AM05 predicts that parkerite-type Bi2Pd3Se2 (under biaxial strain of +3% in the (010) plane) has a calculated band gap of 0.0 eV. Experimentally, unstrained Bi2Pd3Se2 (C2/m) has a band gap of 0 eV (a metal, no gap).
PBE predicts that orthorhombic Cu3Co (Pmmm) (+3% (001) biaxial strain, out-of-plane dimension fixed) has a calculated band gap of 0.0 eV.